Computed values

1. ZnSnSbP (Cc): DFT-r2SCAN average volume per atom 26.7 Å3/atom
2. Lu₂SO₂ (Ima2): DFT-r2SCAN average volume per atom 16.3 Å3/atom
3. YAl₄N₅ (I4/m): DFT-PBEsol average volume per atom 9.7 Å3/atom
4. Ga₅AsSb₄ (Cm): DFT-PBEsol average volume per atom 27.3 Å3/atom
5. ScYN₂ (C2): DFT-r2SCAN average volume per atom 13.1 Å3/atom
6. rutile titania (P4₂/mnm): DFT-PBEsol average volume per atom 10.3 Å3/atom; vs experiment: volume = 10.39 Å³/atom (300 K, diffraction)
7. rutile vanadium dioxide (P4₂/mnm): DFT (LDA) average volume per atom 9.3 Å3/atom; vs experiment: volume = 9.77 Å³/atom (diffraction)
8. MoPb2 (P6222): SevenNet-l3i5 (machine-learned potential) (remark: doubtful: it relaxed to a cell whose proportions differ from the given one's by over 8%) average volume per atom 23.6 Å3/atom
9. Li2ScNbS4 (P2/m): DFT-PBE average volume per atom 17.0 Å3/atom
10. Ti2Cr6CN3 (C2): MACE-MPA-0 (machine-learned potential) average volume per atom 10.2 Å3/atom
11. MnVO₄ (Cmmm): PET-OMat-S (machine-learned potential) average volume per atom 10.0 Å3/atom
12. SnSi₂O₆ (C2): rigid-ion Morse (force field) average volume per atom 14.8 Å3/atom
13. tantalum(V) oxide (Ta₂O₅) (Cm): DFT-r2SCAN average volume per atom 12.8 Å3/atom; vs experiment: Ta2O5 (Pmmm): volume = 12.73 Å³/atom (diffraction)
14. Cd₂SeTe (P3m1): bond-order (force field) average volume per atom 30.7 Å3/atom
15. Mo₂Te₃S (Cm): rVV10 average volume per atom 24.7 Å3/atom
16. Sc₃SN₂ (Immm): DFT-PBEsol average volume per atom 13.1 Å3/atom
17. YGaAlN3 (Cm): SevenNet-0 (machine-learned potential) average volume per atom 13.1 Å3/atom
18. Co₆NiRuSi₁₆ (Fm3̄m): MACE-MPA-0 (machine-learned potential) average volume per atom 13.2 Å3/atom
19. Nb₂W₂S₇Se (Pm): PBE+D3(BJ) average volume per atom 18.3 Å3/atom
20. WMo6 (C2/m): EAM (force field) average volume per atom 15.7 Å3/atom
21. Nb3WSi8 (Immm): DFT-PBE average volume per atom 14.5 Å3/atom
22. InAl₄As₄Sb (Imm2): MACE-MPA-0 (machine-learned potential) average volume per atom 25.7 Å3/atom
23. MgCdSi2As4 (I-4): PET-MAD-S 1.6 (machine-learned potential) average volume per atom 23.7 Å3/atom
24. strontium iodide (SrI₂) (Pnma): PET-MAD-S 1.6+D3(BJ) (machine-learned potential) average volume per atom 42.1 Å3/atom; vs experiment: volume = 42.38 Å³/atom (diffraction)
25. GeCr₂SiTe₆ (R3): MACE-MPA-0+D3(BJ) (machine-learned potential) average volume per atom 26.8 Å3/atom
26. MgGeTi2O6 (R3): DFT (LDA) average volume per atom 10.6 Å3/atom
27. gallium antimonide (GaSb) (P4/nmm): DFT (LDA) average volume per atom 24.2 Å3/atom
28. PtRhNiAl₃ (P4mm): DFT-PBE average volume per atom 13.5 Å3/atom
29. WMoTe₄ (Pmn2₁): PBE+D3(BJ) average volume per atom 24.6 Å3/atom
30. MgZnSi2P3N (P1): DFT-PBE average volume per atom 17.5 Å3/atom
31. SnGe₂SiO₈ (P1̄): MACE-MPA-0+D3(BJ) (machine-learned potential) average volume per atom 9.8 Å3/atom
32. MgCdTeS (Cm): PET-MAD-S 1.6+D3(BJ) (machine-learned potential) average volume per atom 28.3 Å3/atom